Calculated properties

DFT (r2SCAN) predicts that Zr<sub>3</sub>Ta<sub>3</sub>Mo<sub>2</sub>Si<sub>4</sub> [Amm2] (+2.4% shear strain between [100] and [001]) has a mean nearest-neighbour (NN) spacing of 2.616 Å, a d<sub>min</sub>(Ta–first shell) of 2.607 Å and a distance from tantalum to the furthest atom in its first coordination sphere of 3.357 Å.

DFT (PBE) gives Sb2S2Te [I4/mmm] (at 1 GPa) (remark: doubtful) a N(E) within ~0.2 eV of E<sub>F</sub> of 0.137 states/eV per atom.

DFT (PBE) gives an isolated sheet of TaS<sub>2</sub> (+4% biaxial strain in its plane) a work function Φ of 5.11 eV.

DFT (r2SCAN) gives rock-salt LaSb (at 1 GPa) a V/N of 34.7 Å³/atom. When LaSb (Fm-3m) at ambient pressure is measured, the volume is 33.93 Å³/atom (diffraction).

MACE-MPA-0 (machine-learned potential) predicts that TiMoN<sub>2</sub> [P-3m1] has an enthalpy of formation of -0.97 eV/atom.

DFT (r2SCAN) predicts that SnSi4C5 [P3m1] has an effective mass of electrons of 0.33 mₑ.

r2SCAN+rVV10 predicts that h-BN [P63/mmc] (+1.5% biaxial strain in the (0001) plane) has a calculated lowest direct bandgap of 4.026 eV. In experiments on BN (hexagonal (layered), P63/mmc), the smallest direct gap is 6.42 eV (film, 300 K, photocurrent excitation spectroscopy).

PET-OMat-S (machine-learned potential) gives InAlPSb [R3m] a polycrystalline shear modulus in the Voigt-Reuss-Hill approximation of 29.09 GPa, a polycrystalline Young's modulus (Hill) of 73.69 GPa, a C<sub>11</sub> of 96.92 GPa, a C<sub>12</sub> of 33.04 GPa, a C<sub>13</sub> of 26.88 GPa and a C<sub>33</sub> of 106.5 GPa.

PBE0@PBE predicts that cinnabar-type HgTe (at 1 GPa) has a calculated lowest direct bandgap of 1.693 eV. As measured, HgTe (F-43m) at ambient pressure has a band gap of 0 eV (a semimetal, at an unstated temperature).

PET-OMat-S (machine-learned potential) gives Hf2Zr2C3N [R-3m] an enthalpy of formation of -1.22 eV/atom.

PET-OMat-S (machine-learned potential) gives Ba<sub>2</sub>PCl [R-3m] (+1.5% uniaxial strain along [1-100]) an energy difference ΔE with respect to the unstrained lattice of 1.065 meV per atom and a uniaxial normal stress (compression negative) of 0.645 GPa.

DFT (r2SCAN) gives RhAl [P3m1] (remark: doubtful: it includes the strain energy of another functional's geometry) an enthalpy of formation of -0.41 eV/atom. In the lab, RhAl (Pm-3m) shows a formation enthalpy of -212.7 kJ/mol (powder, direct synthesis calorimetry).

PET-OMat-S+D3(BJ) (machine-learned potential) gives In<sub>5</sub>GaP<sub>6</sub> [P-4m2] a C<sub>44</sub> of 44.24 GPa.

DFT (PBE) predicts that ReC<sub>2</sub> [P6<sub>3</sub>/mmc] (on the lattice of ReB2) has a calculated band gap E<sub>g</sub> of 0.00 eV.

revPBE+D3(BJ) predicts that ZnAl<sub>2</sub>S<sub>4</sub> [Fd-3m] has a polycrystalline shear modulus in the Voigt-Reuss-Hill approximation of 44.19 GPa, a polycrystalline Young's modulus (Hill) of 114.8 GPa, a C<sub>11</sub> of 126.0 GPa, a C<sub>12</sub> of 79.58 GPa and a C<sub>44</sub> of 67.89 GPa.

PBE+D3 gives GaB<sub>5</sub>N<sub>4</sub>P<sub>2</sub> [Cm] an effective mass of electrons of 0.84 mₑ.

rev-vdW-DF2 gives SnBr<sub>2</sub> [Pnma] (-3.6% biaxial strain in the (001) plane, other dimensions held) a direction-averaged hole mass m<sub>h</sub> (harmonic mean) of 1.395 mₑ, an energy difference ΔE with respect to the unstrained lattice of 11.78 meV per atom and an average in-plane normal stress (+ tensile, − compressive) of -1.759 GPa.

LAK predicts that wurtzite AlP [P63mc] has an enthalpy of formation of -0.75 eV/atom. In experiments on AlP (sphalerite, F-43m), the formation enthalpy is -166.6 kJ/mol.

DFT (r2SCAN) gives CsCl-type RuTi a C<sub>44</sub> of 93.38 GPa, a ν<sub>VRH</sub> of 0.280, a longitudinal wave speed c<sub>L</sub> in a polycrystal of 6.747 km s⁻¹, a transverse wave speed c<sub>T</sub> in a polycrystalline solid of 3.728 km s⁻¹ and a Debye temperature Θ<sub>D</sub> from the average sound velocity of 507.5 K.

DFT (PBE) predicts that D023 TiAl<sub>3</sub> has a N(E) within ~0.2 eV of E<sub>F</sub> of 0.345 states/eV per atom.

EAM (force field) predicts that Pd<sub>2</sub>AgAu [Fm-3m] has a V/N of 16.0 Å³/atom.

DFT-LDA gives Mg<sub>2</sub>Si [Fm-3m] a polycrystalline shear modulus in the Voigt-Reuss-Hill approximation of 48.60 GPa, a polycrystalline Young's modulus (Hill) of 114.7 GPa, a C<sub>11</sub> of 125.5 GPa, a C<sub>12</sub> of 26.85 GPa and a C<sub>44</sub> of 48.11 GPa. Measurements on Mg2Si (Fm-3m) find a shear modulus of 47.6 GPa (Voigt average from measured stiffnesses), a Young's modulus of 120 GPa (antifluorite), a C11 of 121 GPa (300 K), a C12 of 22 GPa (300 K) and a C44 of 46.4 GPa (single crystal, 298 K, adiabatic).

DFT (PBEsol) gives KBiTi<sub>2</sub>O<sub>6</sub> [I-42m] a V/N of 11.7 Å³/atom.

DFT (PBEsol) predicts that Y<sub>2</sub>Sc<sub>3</sub>N<sub>5</sub> [C2/m] (+0.75% biaxial strain in the (001) plane) has a calculated band gap E<sub>g</sub> of 0.00 eV.

DFT (PBE) predicts that Pb<sub>2</sub>HfZrO<sub>6</sub> [P4/mmm] has a calculated band gap E<sub>g</sub> of 2.35 eV.

RPBE predicts that CdHfO3 [Cm] has a direction-averaged hole mass m<sub>h</sub> (harmonic mean) of 1.473 mₑ.

DFT (PBEsol) gives La<sub>2</sub>Ni<sub>4</sub>Zn<sub>3</sub>Ge<sub>3</sub> [P6/mmm] (+1.2% biaxial strain in the (0001) plane) a N(E) within ~0.4 eV of E<sub>F</sub> of 0.562 states/eV per atom, an energy difference ΔE with respect to the unstrained lattice of 2.194 meV per atom and an average in-plane normal stress (+ tensile, − compressive) of 1.760 GPa.

PBE+D3(BJ) gives AgO<sub>4</sub>I [I-42m] (+2% biaxial strain in the (001) plane, other dimensions held) an energy difference ΔE with respect to the unstrained lattice of 2.865 meV per atom and an average in-plane normal stress (+ tensile, − compressive) of 1.721 GPa.

DFT (r2SCAN) gives CdZnSSe [Pmm2] a V/N of 23.8 Å³/atom.

GFN1-xTB (tight binding) predicts that SnSi<sub>3</sub> [P3m1] (on the lattice of GeSi3) has a C<sub>11</sub> of 144.0 GPa, a C<sub>12</sub> of 87.90 GPa, a C<sub>13</sub> of 75.68 GPa, a C<sub>33</sub> of 183.6 GPa and a C<sub>44</sub> of -2.70 GPa.

DFT (r2SCAN) gives calcite-type manganese carbonate a polycrystalline shear modulus in the Voigt-Reuss-Hill approximation of 47.49 GPa, a polycrystalline Young's modulus (Hill) of 124.9 GPa, a largest local spin magnetic moment μ<sub>spin</sub> of 4.259 Bohr magnetons, a ν<sub>VRH</sub> of 0.315 and a longitudinal wave speed c<sub>L</sub> in a polycrystal of 6.851 km s⁻¹. In experiments on MnCO3 (R-3c), the ordered moment is 5 μB (calcite, for Mn).

DFT (PBE) gives CsRbI8 [Pc] (+1% biaxial strain in the (001) plane) a calculated lowest direct bandgap of 1.804 eV.